Calculated properties

compound	space group	system	method	calculated band gap [eV]	measured
ordered Hf0.5Zr0.5N	No. 187	on the lattice of HfTiN2	GGA-PBE	0.00	-
LaAgOSe	No. 156	-	HSE06+D3(BJ)	0.92	-
ordered InAs0.5Sb0.5	No. 156	+3% biaxial strain in the (0001) plane	GGA-PBE	0.00	InAs0.5Sb0.5 (alloy, zinc blende, F-43m): band gap = 0.11 eV (film, 5 K, magneto-infrared transmission)
α-LiAlO2	R-3m	+0.5% biaxial strain in the (11-20) plane	HSE06@PBE	8.61	-
RbW2O6	No. 225	-	vdW-DF-cx	0.00	-
Li2ZrTeO6	R3	+1.6% biaxial strain in the (0001) plane	WC	2.71	unstrained Li2ZrTeO6 (R3): band gap = 4.06 eV
ordered Bi2S1.5Te1.5	No. 71	at 2 GPa	revPBE	0.00	Bi2S1.5Te1.5 (alloy, R-3m) at ambient pressure: band gap = 0.2 eV (ARPES at 10-80 K)
MoReS2Se2	No. 156	-	WC	0.00	-
zinc-blende boron phosphide	No. 216	+1.2% biaxial strain in the (110) plane	GW (G0W0@PBE)	1.88	unstrained BP (adamantine, F-43m): band gap = 2.0 eV (300 K)
BaSnO3	Cmmm	on the lattice of PbSnO3	GGA-PBE	0.58	unstrained BaSnO3 (Pm-3m): band gap = 3.15 eV (powder, diffuse reflectance)
Ba3CdP2O	No. 123	-	PBE0	1.96	-
rock-salt rubidium chloride	No. 225	-	PBE+D3	5.06	band gap = 8.2 eV (rocksalt, 80 K, direct, Γ15(3/2)-Γ1 interband threshold, optical absorption)
FeCoF4	Cmmm	-2.4% uniaxial strain along [010]	GGA-PBE	0.00	-
Ca4PBiO	No. 107	+0.5% biaxial strain in the (100) plane	HSE06@PBE	1.91	-
HgMgTe2	P63mc	-	WC	0.15	-
Sc5In2N7	No. 139	-2.25% biaxial strain in the (001) plane, other dimensions held	GGA-PBEsol	0.00	-